Calculated properties

| Formula | Space group | Functional | Mean atomic volume [Å³/atom] | experiment |
|---|---|---|---|---|
| ZrSnO₄ | P4̄2₁m | DFT-HSE06 | 12.4 | - |
| stishovite (SiO2) | P42/mnm | r²SCAN+U | 7.8 | volume = 7.76 Å³/atom (diffraction) |